{"formula": "Co3CuIn2", "sg": "P3m1, no. 156", "case": "at 4.5 GPa", "xc": "PBEsol", "unit-cell parameter a [angstrom]": 2.794, "lattice parameter c [angstrom]": 12.23, "density ρ [g/cm3]": 9.438, "average nearest-neighbor distance [angstrom]": 2.498, "average distance from the In site to its 12 nearest neighbors [angstrom]": 2.747}
{"formula": "IrCu2Al4", "sg": "Cmmm", "case": "at 1.5 GPa", "xc": "r2SCAN", "unit-cell parameter a [angstrom]": 6.064, "cell parameter along the b axis [angstrom]": 8.065, "lattice parameter c [angstrom]": 4.062, "density ρ [g/cm3]": 7.143, "average nearest-neighbor distance [angstrom]": 2.519, "minimum first-shell distance around Cu [angstrom]": 2.516}
{"formula": "FeRu4CoAl6", "sg": "Amm2, no. 38", "xc": "PBEsol", "remark": "not the ground state", "unit-cell parameter a [angstrom]": 5.889, "cell parameter along the b axis [angstrom]": 4.156, "lattice parameter c [angstrom]": 12.46, "density ρ [g/cm3]": 7.412, "average nearest-neighbor distance [angstrom]": 2.517}
{"formula": "Cd6Zn2Se5Te3", "sg": "P3m1", "xc": "HSE06", "unit-cell parameter a [angstrom]": 4.374, "lattice parameter c [angstrom]": 28.74, "density ρ [g/cm3]": 5.519, "average nearest-neighbor distance [angstrom]": 2.633, "minimum first-shell distance around Se [angstrom]": 2.469, "first-shell Se bond distance (max.) [angstrom]": 2.673}
{"formula": "UNi2Ge2", "sg": "I4/mmm, no. 139", "observed": "a = 4.095, c = 9.478 Å (ThCr2Si2 type)", "xc": "PBEsol", "unit-cell parameter a [angstrom]": 4.007, "lattice parameter c [angstrom]": 9.588, "density ρ [g/cm3]": 10.80, "average nearest-neighbor distance [angstrom]": 2.477, "minimum first-shell distance around Ge [angstrom]": 2.325, "first-shell Ge bond distance (max.) [angstrom]": 2.433}
{"formula": "PdCuAsO", "sg": "P4/nmm", "xc": "r2SCAN", "unit-cell parameter a [angstrom]": 3.917, "lattice parameter c [angstrom]": 8.605, "density ρ [g/cm3]": 6.561, "average nearest-neighbor distance [angstrom]": 2.226}
{"formula": "Sn2TiO4", "sg": "P4_2/mbc, no. 135", "case": "+4.5% biaxial strain in the (001) plane", "observed": "unstrained Sn2TiO4 (P42/mbc): a = 8.492, c = 5.923 Å (X-ray diffraction)", "xc": "r2SCAN", "unit-cell parameter a [angstrom]": 8.925, "lattice parameter c [angstrom]": 5.852, "density ρ [g/cm3]": 4.977, "average nearest-neighbor distance [angstrom]": 2.028, "minimum first-shell distance around O [angstrom]": 1.979, "first-shell O bond distance (max.) [angstrom]": 2.288}
{"formula": "ScIn3AlN5", "sg": "Imm2", "case": "+3% biaxial strain in the (001) plane", "xc": "HSE06", "unit-cell parameter a [angstrom]": 3.534, "cell parameter along the b axis [angstrom]": 3.532, "lattice parameter c [angstrom]": 22.89, "density ρ [g/cm3]": 5.654, "average nearest-neighbor distance [angstrom]": 2.088, "minimum first-shell distance around N [angstrom]": 1.962}
{"formula": "ZrRh4Ga3", "sg": "R-3m, no. 166", "case": "+2% biaxial strain in the (0001) plane", "xc": "r2SCAN", "unit-cell parameter a [angstrom]": 4.445, "lattice parameter c [angstrom]": 20.88, "density ρ [g/cm3]": 9.928, "average nearest-neighbor distance [angstrom]": 2.555, "minimum first-shell distance around Zr [angstrom]": 2.687, "first-shell Zr bond distance (max.) [angstrom]": 3.076}
{"formula": "dimagnesium iron hexahydride (Mg2FeH6)", "sg": "Fm-3m, no. 225", "observed": "a = 6.446 Å (K2PtCl6 type), density = 2.72 g/cm³", "xc": "r2SCAN", "unit-cell parameter a [angstrom]": 6.345, "density ρ [g/cm3]": 2.873, "average nearest-neighbor distance [angstrom]": 1.701}
{"formula": "HfTi4N5", "sg": "I4/mmm", "xc": "r2SCAN", "unit-cell parameter a [angstrom]": 3.045, "lattice parameter c [angstrom]": 21.56, "density ρ [g/cm3]": 7.309, "average nearest-neighbor distance [angstrom]": 2.100, "minimum first-shell distance around Ti [angstrom]": 2.065, "first-shell Ti bond distance (max.) [angstrom]": 2.279}
{"formula": "Hf3ZrO8", "sg": "R-3m", "xc": "r2SCAN", "unit-cell parameter a [angstrom]": 3.570, "lattice parameter c [angstrom]": 34.97, "density ρ [g/cm3]": 9.741, "average nearest-neighbor distance [angstrom]": 2.178, "minimum first-shell distance around Hf [angstrom]": 2.172, "first-shell Hf bond distance (max.) [angstrom]": 2.184}
{"formula": "Nb7Ni", "sg": "R-3m", "case": "-1% uniaxial strain along [11-20]", "xc": "r2SCAN", "unit-cell parameter a [angstrom]": 9.242, "lattice parameter c [angstrom]": 11.15, "density ρ [g/cm3]": 8.622, "average nearest-neighbor distance [angstrom]": 2.753, "minimum first-shell distance around Nb [angstrom]": 2.697, "first-shell Nb bond distance (max.) [angstrom]": 3.280}
{"formula": "Hg2TeS", "sg": "P1, no. 1", "case": "+2.4% uniaxial strain along [100]", "xc": "PBEsol", "unit-cell parameter a [angstrom]": 4.501, "cell parameter along the b axis [angstrom]": 7.440, "lattice parameter c [angstrom]": 10.53, "density ρ [g/cm3]": 8.586, "average nearest-neighbor distance [angstrom]": 2.538, "minimum first-shell distance around Hg [angstrom]": 2.415}
{"formula": "Si8Ge3C3Sn2", "sg": "Pm, no. 6", "case": "at 4.5 GPa", "xc": "r2SCAN", "unit-cell parameter a [angstrom]": 6.368, "cell parameter along the b axis [angstrom]": 3.603, "lattice parameter c [angstrom]": 12.16, "density ρ [g/cm3]": 4.321, "average nearest-neighbor distance [angstrom]": 2.117, "minimum first-shell distance around Sn [angstrom]": 2.177}
{"formula": "YCu3Al2", "sg": "Cmmm, no. 65", "xc": "r2SCAN", "unit-cell parameter a [angstrom]": 5.232, "cell parameter along the b axis [angstrom]": 8.747, "lattice parameter c [angstrom]": 4.107, "density ρ [g/cm3]": 5.893, "average nearest-neighbor distance [angstrom]": 2.591}
{"formula": "Ga4Al2N5P", "sg": "Cm, no. 8", "case": "at 2 GPa", "xc": "r2SCAN", "unit-cell parameter a [angstrom]": 12.10, "cell parameter along the b axis [angstrom]": 3.260, "lattice parameter c [angstrom]": 7.741, "density ρ [g/cm3]": 4.890, "average nearest-neighbor distance [angstrom]": 1.954, "minimum first-shell distance around P [angstrom]": 2.194}
{"formula": "HfZr2Ag", "sg": "P4/mmm, no. 123", "case": "+1% biaxial strain in the (110) plane", "xc": "r2SCAN", "unit-cell parameter a [angstrom]": 3.183, "lattice parameter c [angstrom]": 8.503, "density ρ [g/cm3]": 9.040, "average nearest-neighbor distance [angstrom]": 3.055, "minimum first-shell distance around Ag [angstrom]": 3.031, "first-shell Ag bond distance (max.) [angstrom]": 3.183}
{"formula": "Nb6AlGa", "sg": "Pm-3", "xc": "r2SCAN", "unit-cell parameter a [angstrom]": 5.171, "density ρ [g/cm3]": 7.856, "average nearest-neighbor distance [angstrom]": 2.637}
{"formula": "Mn3Fe7Pt2Pd2", "sg": "P4mm, no. 99", "xc": "PBEsol", "remark": "not the ground state; doubtful: the cells may be in different spin or electronic states, so their differences needn't come from the stated change", "unit-cell parameter a [angstrom]": 2.650, "lattice parameter c [angstrom]": 25.12, "density ρ [g/cm3]": 10.90, "average nearest-neighbor distance [angstrom]": 2.566}
{"formula": "RhNiPt2Al4", "sg": "Imm2, no. 44", "case": "-2.4% uniaxial strain along [010]", "xc": "r2SCAN", "remark": "doubtful: the k-mesh, or the interpolation on it, may be too coarse", "unit-cell parameter a [angstrom]": 5.916, "lattice parameter c [angstrom]": 12.53, "minimum first-shell distance around Al [angstrom]": 2.551, "first-shell Al bond distance (max.) [angstrom]": 3.188}
{"formula": "Mg3Pt2In2", "sg": "R-3m, no. 166", "xc": "r2SCAN", "unit-cell parameter a [angstrom]": 4.632, "lattice parameter c [angstrom]": 21.66, "density ρ [g/cm3]": 8.574, "average nearest-neighbor distance [angstrom]": 2.714}
{"formula": "U2Pt2Sn", "sg": "P4/mbm, no. 127", "xc": "PBEsol", "unit-cell parameter a [angstrom]": 7.625, "lattice parameter c [angstrom]": 3.645, "density ρ [g/cm3]": 15.44, "average nearest-neighbor distance [angstrom]": 2.842, "minimum first-shell distance around U [angstrom]": 2.806, "first-shell U bond distance (max.) [angstrom]": 2.952}
{"formula": "LiCuBi2O2S2", "sg": "P-4m2, no. 115", "xc": "r²SCAN+D3(BJ)", "unit-cell parameter a [angstrom]": 3.872, "lattice parameter c [angstrom]": 8.432, "density ρ [g/cm3]": 7.676, "average nearest-neighbor distance [angstrom]": 2.342}